DFT results

HISS+SOC gives the (100) surface of lanthanum titanium trioxide (LaTiO3) (#12) (thickness t = 13.1 Å) a VBM depth below vacuum of 1.74 eV. r2SCAN meta-GGA predicts that a zinc atom occupying a nickel lattice site (14-fold site) in trinickel boride (Ni3B) (#63) (1 in every 18 substituted) has a lattice parameter along the a axis of 2.795 Å, a lattice parameter b of 8.049 Å, a unit-cell edge length c of 6.584 Å, an average distance from the impurity site to the 2 nearest atoms of 2.272 Å and a volume change per atom of 1.248 %. DFT-LDA gives a neutral As vacancy (site 5 of 8) in In5Ga3As8 (Pm) (32-atom cell, from the pure elements) (remark: doubtful: it includes the strain energy of another functional's geometry) an E_form of 2.66 eV. r2SCAN meta-GGA gives a neutral vacancy on the germanium sublattice (site 1 of 2) in ordered Ge0.125Si0.875 (#160) (Ge-rich limit, 48-atom supercell) an E_form of 3.70 eV. optPBE-vdW predicts that the (100) surface of Ni7GaP2 (#139) (thickness t = 5.4 Å) has a theoretical energy gap of 0.00 eV. PET-MAD-S 1.6 (machine-learned potential) gives a neutral Ca vacancy (next to 6 Au, 2 Ca and 6 Sn) in Ca2Au3Sn2 (C2/m) (42-atom cell, from the pure elements) an E_form of 3.05 eV. HSE06 hybrid DFT predicts that the (110) surface of germanium ditelluride (GeTe2) (#122) (thickness t = 16.4 Å) has a VBM depth below vacuum of 5.25 eV. DFT-LDA gives a neutral Sn vacancy in Sr2Cu4SnGe3 (P-4m2) (40-atom cell) a DOS within ~0.4 eV of EF of 0.426 states/eV per atom. HSE06 hybrid DFT gives a cadmium atom occupying a zinc lattice site in KZn2BO3Br2 (#155) (1 in every 14 substituted) an energy of substitution of 0.86 eV. r2SCAN meta-GGA predicts that a neutral vacancy on the magnesium sublattice (site 1 of 5) in Mg13Co (#12) (28-atom supercell) has an average outward displacement of the defect's nearest neighbors of -0.094 Å and a largest atomic shift in the host crystal of 0.714 Å. r2SCAN meta-GGA gives a neutral vacancy on the oxygen sublattice (site 4 of 5) in Fe9O10 (#2) (38-atom supercell) (remark: not the ground state) a DOS within ~0.4 eV of EF of 0.268 states/eV per atom, a spin polarization near EF of -99.18 %, a net spin magnetization integrated over the cell of 74 μB and a highest spin moment of any atom of 3.787 μB. PBEsol+DMFT predicts that FeSi-type RuSi (P213) has a maximum long-time d-shell magnetic moment in the paramagnetic phase of 0.071 μB and a largest instantaneous d-shell magnetic moment of 1.423 μB. HSE06 hybrid DFT predicts that the (001) surface of CaRhP (#198) (thickness t = 9.2 Å) has a theoretical energy gap of 0.00 eV. HSEsol predicts that the (110) surface of MnRhTe (#216) (thickness t = 8.6 Å) has a theoretical energy gap of 0.00 eV. HSE06 hybrid DFT gives YWN3 (#15) a theoretical energy gap of 3.37 eV. r2SCAN+D3(BJ) predicts that a sheet of InSb3STe5 (#8) (3L) has an average nearest-neighbor distance ⟨dNN⟩ of 2.859 Å, a thickness excluding van der Waals radii of 27.43 Å and an average spacing between adjacent layers of 10.13 Å. HSE06 hybrid DFT predicts that Ga substituting for Sn (11-fold site) in Sr3Sn5 (Cmcm) (1 in 20) has a DOS within ~0.4 eV of EF of 0.351 states/eV per atom. PET-OMat-S (machine-learned potential) gives the (010) surface of LaScNiS3 (#11) (thickness t = 3.7 Å) a surface energy σ of 0.68 J m⁻². r2SCAN meta-GGA gives a neutral Sr vacancy in Sr2NiH5 (I4mm) (32-atom cell) an average outward displacement of the defect's nearest neighbors of 0.134 Å and a largest atomic shift in the host crystal of 0.305 Å. BEEF-vdW gives FeSb2F8 (C2/m) a highest spin moment of any atom of 3.675 μB. SevenNet-0 (machine-learned potential) gives LaCuIrGe2 (I-4m2) (remark: without LO-TO splitting) a maximum zone-center phonon frequency (no LO-TO splitting) of 201 1/cm. DFT (PBEsol) gives the (100) surface of Y5SbBi4 (Immm) (8.8 Å film) a DOS within ~0.2 eV of EF of 0.280 states/eV per atom. HSE06 hybrid DFT predicts that the (101) surface of MgPd5Ag4 (#123) (thickness t = 12.3 Å) has a theoretical energy gap of 0.00 eV. r2SCAN meta-GGA gives the (10-10) surface of RhPdO2 (R-3m) (4.4 Å film) an average nearest-neighbor distance ⟨dNN⟩ of 1.948 Å, a separation of the film's two opposite outermost atomic planes of 4.091 Å and a smallest interatomic separation of 1.853 Å. r2SCAN meta-GGA predicts that a gallium atom occupying a tin lattice site (site 2 of 2) in MgGeSn2O6 (#146) (1 in every 8 substituted) has a net spin magnetization integrated over the cell of 0.999 μB and a highest spin moment of any atom of 0.307 μB. r2SCAN meta-GGA predicts that an indium atom occupying a magnesium lattice site (site 1 of 3) in Mg2ZnO3 (#65) (1 in every 16 substituted) has a lattice parameter along the a axis of 4.267 Å, a lattice parameter b of 12.83 Å, a unit-cell edge length c of 4.265 Å, an average distance from the impurity site to the 6 nearest atoms of 2.189 Å and a volume change per atom of 2.958 %. r2SCAN meta-GGA predicts that the (001) surface of CrIr2 (#63) (thickness t = 8.5 Å) has a surface energy σ of 2.78 J m⁻². HISS+SOC predicts that the (001) surface of HfPtGe (#62) (thickness t = 7.6 Å) has a surface energy σ of 2.28 J m⁻². r2SCAN+rVV10 predicts that a nickel atom occupying a zinc lattice site in wurtzite zinc telluride (1 in every 18 substituted) (remark: doubtful: the run may have ended in a false, metastable or unconverged electronic or spin state) has a theoretical maximum gap around the Fermi energy of 1.101 eV and a theoretical gap between the highest occupied and lowest unoccupied levels of 0.000 eV. In the lab, ZnTe (P63mc) shows a band gap of 2.3 eV (nanostructure, micro-photoluminescence of single nanowires at room temperature). DFT (PBEsol) gives a gallium atom occupying an aluminum lattice site in Mn3Co4Al (#139) (1 in every 4 substituted) an energy of substitution of 0.43 eV. r2SCAN+rVV10 predicts that a neutral Sr-on-Pb antisite in Sr3PbTe4 (P4/mmm) (32-atom cell) has a theoretical maximum gap around the Fermi energy of 1.863 eV and a theoretical gap between the highest occupied and lowest unoccupied levels of 1.863 eV. DFT (PBEsol) predicts that the (100) surface of SrMgHfPt2 (#119) (thickness t = 4.3 Å) (remark: doubtful) has a DOS within ~0.2 eV of EF of 0.915 states/eV per atom.